kesterite Cu₂ZnSnS₄ by DFT-HSE06 → volume per atom 20.2 Å^3/atom [experiment: volume = 20.02 Å³/atom (293 K, diffraction)]
Au2ScAsSe4 (I-4) by DFT-r2SCAN → volume per atom 27.1 Å^3/atom